At the PBEsol level, CdZn3Se3Te [R3m] shows a heat of formation of -0.55 eV atom⁻¹. At the AM05 level, Ge4Sc8Se3Te [R-3m] (remark: doubtful: it includes the strain energy of another functional's geometry) shows a heat of formation of -1.18 eV atom⁻¹. According to r²SCAN, FeHHf [Pmma] has a heat of formation of -0.25 eV atom⁻¹. According to r²SCAN, NiW2 [I4/mcm] has a heat of formation of 0.12 eV atom⁻¹. At the PBEsol level, W2VTaS8 [Imm2] (remark: doubtful: it includes the strain energy of another functional's geometry) shows a heat of formation of -1.03 eV atom⁻¹. At the r²SCAN level, Mg2O6SiZr [R3] shows a heat of formation of -3.15 eV atom⁻¹. According to PBEsol, Ag4Te4Zr [I-42m] has a heat of formation of -0.30 eV atom⁻¹. In experiments on GeS2 (P21/c), the formation enthalpy is -125 kJ/mol (at 298 K, by fluorine bomb calorimetry). According to rev-vdW-DF2, GeS2 [Pa-3] has a heat of formation of -0.08 eV atom⁻¹. At the PBEsol level, C2CdNiO6 [R-3] shows a heat of formation of -1.29 eV atom⁻¹. At the SG4 level, CSe2 [Pa-3] (remark: doubtful: it includes the strain energy of another functional's geometry) shows a heat of formation of 0.80 eV atom⁻¹. According to MACE-MPA-0 (machine-learned potential), MgSnS2 [Pmm2] has a heat of formation of -0.84 eV atom⁻¹. According to HSE06, Al3Mn4Ta [P4/mmm] (remark: doubtful) has a heat of formation of -0.06 eV atom⁻¹.